Calculated properties

| Formula | Space group | System | Functional | Calculated smallest direct gap [eV] | measured |
|---|---|---|---|---|---|
| Ga2AlPAs2 | I-4m2 | +1.5% uniaxial strain along [100] | PBEsol | 1.167 | - |
| BaSrTi2O6 | Fm-3m | +1.5% biaxial strain in the (001) plane | r2SCAN | 2.126 | BaSrTi2O6 (alloy, Pm-3m): smallest direct gap = 3.96 eV (film, optical transmittance) |
| Sr2ZrSnO6 | Fm-3m | - | vdW-DF-C09 | 4.131 | - |
| SrBiCuS3 | Cmcm | - | LDA | 1.577 | - |